1. Ta3SbSe3 (space group P63/m): r2SCAN+rVV10 shear modulus 42 GPa, Young modulus 109 GPa
2. LiCr4N5 (space group C2/m): r2SCAN meta-GGA total magnetic moment per atom 0.0 Bohr magnetons per atom
3. Li3AlO3 (space group C2221), F-on-O substitution (FO): the study of a defect in HSE06 (on r2SCAN's structures) dopant donor level below the CBM (HSE06) 0.78 eV
4. AuIn2 (space group Fm-3m): DFT (PBEsol) formation enthalpy -0.3 eV atom⁻¹; vs expt.: formation enthalpy = -18 kcal/mol (298.15 K)
5. ScAlWO6 (space group P-31c): HSE06 hybrid DFT theoretical direct band gap 4.40 eV, theoretical electronic band gap E_g with SOC included 4.29 eV
6. Ba3Cu2ScInO5Te2 (010) (space group Cmmm): r2SCAN meta-GGA surface energy 0.7 J/m²
7. GaAsO4 (space group Imma): HSE06 hybrid DFT formation enthalpy -1.5 eV atom⁻¹; vs expt.: GaAsO4 (P3121): formation enthalpy = -240.6 kcal/mol (298 K)
8. PdPtIn2 (0001) (space group P-3m1): r2SCAN meta-GGA surface energy 0.8 J/m²
9. InGeSe (space group R-3m): r2SCAN+rVV10 density 5.42 g/cm3, E_hull (compound itself excluded from the hull) 6 meV/atom, cohesive energy E_c 3.56 eV atom⁻¹
10. Ti3V2As3 (space group P63/mcm): HSE06 hybrid DFT theoretical VBM–CBM gap 0.0 eV
11. Al8C3N4 (space group R3m): r2SCAN meta-GGA formation enthalpy -0.9 eV atom⁻¹
12. Ba2ZrTiO6 (space group Fm-3m): HSE06 hybrid DFT atomic volume 14 Å^3/atom
13. Sr2CoSi2O7 (space group P-421m): HSE06 hybrid DFT total magnetic moment per atom 0.0 Bohr magnetons per atom; vs expt.: saturation moment per atom = 0.2917 μB (single crystal, in a saturating field, 2 K, high-field magnetization up to 32 T)
14. ScTcC2 (space group R3m), (01-15) surface: r2SCAN meta-GGA surface energy 2.2 J/m²
15. In33Bi31O (space group Pm), (001) surface: r2SCAN meta-GGA adsorption energy of intact H2O (r²SCAN) -0.18 eV
16. Cs2HgSiTe4 (space group P2/c): r2SCAN+rVV10 formation enthalpy -0.7 eV atom⁻¹
17. Y6Pt7Zn (14-50) (space group R-3): r2SCAN meta-GGA work function φ 3.5 eV
18. NiCu2ZnSb2 (012) (space group I212121): r2SCAN meta-GGA (remark: on (012), next to Cu, Ni and Zn) final-state energy for H2 dissociation onto adjacent sites (r2SCAN) -0.05 eV
19. AgTeO3 (space group P21/c): r2SCAN meta-GGA total magnetic moment per atom 0.0 Bohr magnetons per atom
20. Cu4WO5 (space group I-4), (100) surface: RPBE (remark: relaxed again into space group I-4m2, with a volume 30% larger than its try's) ΔE_CO* (RPBE) -1.29 eV
21. K3AlTe3 (space group P21/c): r2SCAN+rVV10 shear modulus 7 GPa, Young modulus 19 GPa
22. LuScO3 (space group P63cm): r2SCAN0 formation enthalpy -3.9 eV atom⁻¹
23. Hf8O13Se3 (space group P1): r2SCAN meta-GGA bulk modulus 140 GPa
24. Cs2Pt(CN)4 (space group I4/mcm): r2SCAN meta-GGA formation enthalpy -0.3 eV atom⁻¹